formula; space group; case; experiment; theory; remark; result
Sn3C2Ge; I-4m2; -; -; PBEsol; -; "calculated density 6.409 g/cm^3; mean nearest-neighbor separation 2.289 Å; lattice parameter a 3.800 Å; c-axis length 16.25 Å; average Sn-site bond length (first coordination sphere) 2.241 Å"
MgMn3S4; P-4m2, tetragonal; -; -; PBE; -; largest atomic spin magnetic moment 3.850 μB
AlGaN2; R-3m, rhombohedral; -; -; r2SCAN; -; static k value 29
AgTlGe2O6; R-3; -; -; PW91; doubtful: it includes the strain energy of another functional's geometry; heat of formation -1.1 eV atom⁻¹
Fe5Co3Ni2; Cmmm, orthorhombic; -; -; EAM (force field); doubtful: it relaxed to a cell whose proportions differ from the given one's by over 8%; wavenumber of the lowest-lying optical phonon at the Brillouin zone centre (negative if imaginary) 44.03 cm⁻¹
WV3O8; Cmmm, orthorhombic; -; -; PBE; -; "calculated density 6.130 g/cm^3; mean nearest-neighbor separation 1.936 Å; lattice parameter a 6.521 Å; lattice parameter b 6.623 Å; c-axis length 5.829 Å; average W-site bond length (6 nearest neighbors) 1.952 Å"
Ba2Hf7Se16; R-3, rhombohedral; -; -; SevenNet-l3i5+D3(BJ) (machine-learned potential); -; bulk modulus 62 GPa
HgZnSTe; R3m, rhombohedral; -; -; LDA; -; wavenumber of the lowest-lying optical phonon at the Brillouin zone centre (negative if imaginary) 31.87 cm⁻¹
indium(III) phosphide; -; -1.2% biaxial strain in the (110) plane; unstrained InP (sphalerite, F-43m): band gap 1.35 eV (at Γ); GW (G0W0 from PBE); -; theoretical energy band gap 1.0 eV
RuPb2TaO6; Fm-3m, cubic; -; -; PET-OMat-S (machine-learned potential); -; "arithmetic mean of the Voigt and Reuss shear moduli 62.63 GPa; Young's modulus (Voigt–Reuss–Hill average) 168.1 GPa; single-crystal elastic constant C11 289.6 GPa; single-crystal elastic constant C12 120.7 GPa; single-crystal elastic constant C44 51.18 GPa"
Li2TaNbO6; R3, rhombohedral; +2.4% biaxial strain in the (0001) plane, other dimensions held; -; PET-OMAD-S (machine-learned potential); -; "ΔE vs. the undeformed cell 9.125 meV atom⁻¹; half-trace of the in-plane stress tensor (compression negative) 5.341 GPa"
Cu2Ga2HfSnO8; Imm2, orthorhombic; -; -; PBEsol; -; "mean density of states in a window of roughly ±0.4 eV centred on E_F 0.291 states/eV per atom; spin polarisation near the Fermi level -32.15 %; largest atomic spin magnetic moment 0.166 μB"
Hf2TiNiSi8; Pm; -; -; PBE; -; mean density of states in a window of roughly ±0.4 eV centred on E_F 0.276 states/eV per atom
WMoSe4; P-6m2, hexagonal; +2% biaxial strain in the (0001) plane; -; GFN1-xTB (tight binding); doubtful: it relaxed to a cell whose proportions differ from the given one's by over 8%; V/N 20 Å^3/atom
SnPt4Se10; -; 2D sheet, +1% biaxial strain in its plane; -; PET-OMAD-S (machine-learned potential); -; "ΔE vs. the undeformed cell 1.818 meV atom⁻¹; average in-plane stress (tensile positive) 0.724 N/m"
MoReS4; P-6m2; -; -; LDA; -; "mean density of states in a window of roughly ±0.2 eV centred on E_F 0.613 states/eV per atom; largest atomic spin magnetic moment 0.000 μB"
Ga2AlN3; P3m1, trigonal; +2% biaxial strain in the (0001) plane; Ga2AlN3 (alloy, P63mc): band gap 4.09 eV (film, photoluminescence peak); PBE; -; theoretical minimum direct energy gap 1.918 eV
VNbCSi; R3m, rhombohedral; -0.5% biaxial strain in the (0001) plane; -; PBE; -; "lattice parameter a 3.027 Å; c-axis length 19.55 Å; calculated density 5.907 g/cm^3; mean nearest-neighbor separation 2.224 Å; shortest bond length from Si to its first coordination sphere 2.671 Å; distance from silicon to the furthest atom in its first coordination sphere 3.027 Å"
Pd6Si2Ge; P-6; -; -; PBEsol; -; heat of formation -0.7 eV atom⁻¹
PtPdSi; I-4m2, tetragonal; -; -; PET-OMat-S (machine-learned potential); "doubtful; without LO-TO splitting"; highest phonon wavenumber at q = 0 (without LO–TO splitting) 309 cm⁻¹
Gd3CoAu; C2/m; -; -; PBE+U; -; "lattice parameter a 14.16 Å; lattice parameter b 3.742 Å; c-axis length 9.937 Å; lattice angle β of the conventional cell 106.9 deg"
WMo3S8; Pmm2, orthorhombic; -2.4% biaxial strain in the (010) plane; -; PBE+D3(BJ); doubtful; m_e* 0.67 m_e
InGaAsSb; R3m, rhombohedral; at 2 GPa; -; PET-OMat-S (machine-learned potential); without LO-TO splitting; highest phonon wavenumber at q = 0 (without LO–TO splitting) 241 cm⁻¹
WMoO6; P4mm, tetragonal; at 6 GPa; -; HSE06@PBE; -; theoretical minimum direct energy gap 1.839 eV